Formula, Space group, Case, Theory, Remark, Result, measured
Sn3Pb5La2, P4/mmm, (0 0 1) face, DFT (r2SCAN), -, work function 3.71 eV, -
LiNaCsSb, R-3m, -, r2SCAN+rVV10, -, total magnetic moment per atom 0.00 μB/atom, -
monoclinic gallium(III) sulfide, Cc, -, DFT (r2SCAN), -, total magnetic moment per atom 0.00 μB/atom, -
Ga3Al5O12, C2/c, -, hybrid DFT (HSE06), -, density ρ 4.65 g/cm3; signed distance to the hull of all other phases (positive above) 7 meV atom⁻¹, -
Mo4CdS8, P6_3/mmc, -, DFT (r2SCAN), -, E_f -0.82 eV/atom, -
SnAg2Te2S, Cmc2_1, -, r2SCAN+rVV10, -, total magnetic moment per atom 0.00 μB/atom, -
ReB3, R-3m, -, DFT (r2SCAN), -, shear elastic modulus 148 GPa; Young's modulus E 379 GPa, -
zinc silicon nitride, P-42c, (1 1 0) face, DFT (r2SCAN), -, surface energy γ 2.16 J m⁻², -
Cu3Sc, Pmmn, -, DFT (r2SCAN), -, shear elastic modulus 40 GPa; Young's modulus E 107 GPa, -
Sn3CuNi16GePTeSe, I4mm, -, DFT (r2SCAN), the magnetic order is undecided, maximum on-site magnetic moment 0.21 μ_B; magnetization 0.02 T; abs((N_↑ − N_↓)/(N_↑ + N_↓)) at EF 2 %; magnetic energy difference ΔE = E_other − EFM (lowest-energy other order) 0.0 meV per magnetic atom, -
ZrSc2S4, I4/mmm, -, DFT (r2SCAN), -, shear elastic modulus 62 GPa; Young's modulus E 153 GPa, -
Nb9Ni2S6, P-62m, -, r2SCAN+rVV10, -, total magnetic moment per atom 0.00 μB/atom, -
Ni2Fe, P-3m1, -, DFT (r2SCAN), -, maximum on-site magnetic moment 2.90 μ_B; magnetization 1.50 T; abs((N_↑ − N_↓)/(N_↑ + N_↓)) at EF 65 %; magnetic energy difference ΔE = E_other − EFM (lowest-energy other order) 22 meV per magnetic atom, "Ni2Fe (alloy, Fm-3m): saturation moment per atom = 1.444 μB (2 K, SQUID)"
NiMg5O6, Amm2, "ion: O, by: vacancy, directions: 1", "r2SCAN+U (on a learned potential's structures, which DFT didn't relax again where its forces were small, with any size correction from that potential's own relaxations)", here with no correction for the supercell's size, activation energy for oxygen migration by the vacancy mechanism along the most favourable path 1.81 eV, -
chalcopyrite InAlAs2, I-42d, -, r2SCAN with spin-orbit coupling, -, linear spin-splitting coefficient at the conduction band minimum (r2SCAN) 0.02 eV Å; relative weight of the Rashba component in the r2SCAN conduction-band-edge spin texture 0.00 %; valley splitting at the valence band maximum (r2SCAN) 0.000 meV, -
Mo2RhO6, P4_2/mnm, (1 1 0) face, DFT (r2SCAN), -, work function 5.48 eV, -
indium selenide bromide, R3m, -, HSE06+D3, -, theoretical smallest direct gap 2.62 eV; bandgap calculated with spin–orbit coupling (SOC) 2.15 eV; density ρ 5.58 g/cm3; signed distance to the hull of all other phases (positive above) 24 meV atom⁻¹, "InSeBr (CdCl2 type, R-3m): density = 5.11 g/cm³ (experimental density, not X-ray)"
sodium disilicate, P2/c, -, "r2SCAN+rVV10, with faces that a learned potential relaxed and DFT didn't", -, formation energy of a 5 nm nanoparticle from MLIP-relaxed slabs (no DFT relaxation) -2.668 eV/atom, -
RbBaTaNb4O9, P4mm, -, DFT (r2SCAN), -, theoretical band gap Eg 0.00 eV, -
TaTiO4, P2_1, -, SCAN, the magnetic order is undecided, maximum on-site magnetic moment 0.59 μ_B; magnetization 0.19 T; magnetic energy difference ΔE = E_other − EFM (lowest-energy other order) 2 meV per magnetic atom, -
In5Mg3KTe12, P1, -, r2SCAN+rVV10, -, E_f -0.59 eV/atom, -
AlBe15Zn8Mg7CuTe32, P-42m, -, DFT (r2SCAN), -, shear elastic modulus 27 GPa; Young's modulus E 68 GPa, -
Al3MnMgLi3O8, R-3m, -, r2SCAN+U, -, density ρ 3.68 g/cm3; signed distance to the hull of all other phases (positive above) 47 meV atom⁻¹, -
U2CN2, P-3m1, -, DFT (r2SCAN), -, density ρ 12.32 g/cm3; signed distance to the hull of all other phases (positive above) 97 meV atom⁻¹; atomization energy per atom 6.74 eV/atom; electronic density of states at the Fermi level N(EF) 1.08 per eV per atom, -
Bi3Ge3O11, Pn-3, neutral vacancy on the O sublattice, DFT (r2SCAN), -, net magnetic moment of the vacancy supercell relative to the pristine supercell 1.33 μ_B, -
BeCsSbSiTe2, P222_1, -, HSE06+D3, -, density ρ 5.09 g/cm3; signed distance to the hull of all other phases (positive above) 328 meV atom⁻¹, -
VAg2KO4, I-42d, -, r2SCAN+rVV10, -, atomic volume 14.2 Å3/atom, -
Al5C3N, P63/mmc, pair: C N, "a learned potential, in random cells that it relaxed and DFT didn't", -, "MLIP ordering energy (MLIP-relaxed cells, no DFT relaxation) 63 meV atom⁻¹", -
alpha-quartz BeF2, P3121, (11-20) surface, r2SCAN+rVV10, -, surface energy γ 1.00 J m⁻², -
CsRbAuTl2In4, I4mm, -, r2SCAN+rVV10, -, theoretical band gap Eg 0.00 eV, -
VMoC, Pca21, -, DFT (r2SCAN), -, density ρ 7.59 g/cm3; atomization energy per atom 6.36 eV/atom; electronic density of states at the Fermi level N(EF) 0.521 per eV per atom, -
K2SbAsF10, P-1, -, r2SCAN+rVV10, -, density ρ 3.57 g/cm3; signed distance to the hull of all other phases (positive above) 23 meV atom⁻¹; atomization energy per atom 3.89 eV/atom, -